DFT results

revPBE gives ZnO in P42/mnm (+1% biaxial strain in the (001) plane, other dimensions held) a theoretical electronic band gap of 0.82 eV. In experiments on unstrained ZnO (P63mc), the band gap is 3.37 eV (powder, 10 K, photoluminescence).
PBE gives ordered ZnS₀.₆Se₀.₄ in No. 8 (uniaxially strained by +3% along [001], zero transverse strain) a theoretical electronic band gap of 1.35 eV.
r2SCAN gives ErGa₃ in No. 221 (under 15 GPa) a theoretical electronic band gap of 0.00 eV.
GW (G₀W₀@PBE) gives wurtzite magnesium oxide (under biaxial strain of +1% in the (112̄0) plane) a theoretical electronic band gap of 5.65 eV. In experiments on unstrained MgO (rocksalt, Fm-3m), the band gap is 7.5 eV (approximate value).
HSEsol predicts that HfSn₂GeO₈ in No. 8 has a theoretical electronic band gap of 3.49 eV.
HSE06@PBE predicts that lead sulfate in No. 31 has a theoretical electronic band gap of 5.44 eV.
r2SCAN predicts that VPtSi in F-43m (at 16 GPa) has a theoretical electronic band gap of 0.00 eV.
rSCAN gives Ge4SSe2Te in Pm (+3.38% shear strain between [100] and [010]) a theoretical electronic band gap of 0.68 eV.
r2SCAN predicts that Ge5SiC2 in R3m has a theoretical electronic band gap of 0.00 eV.
PBEsol predicts that Ag₃Pd₃Sn₂ in No. 187 has a theoretical electronic band gap of 0.00 eV.
GW (G₀W₀@PBE) gives magnesium orthosilicate in No. 139 (under 10 GPa) a theoretical electronic band gap of 6.29 eV. Experiment gives Mg2SiO4 (forsterite, Pnma) at ambient pressure an optical gap of 7.5 eV (single crystal, onset of absorption, possibly excitonic, band gap may be higher, optical transmission).
HSE06 predicts that Ni3TlTe3 in P63/m has a theoretical electronic band gap of 0.00 eV.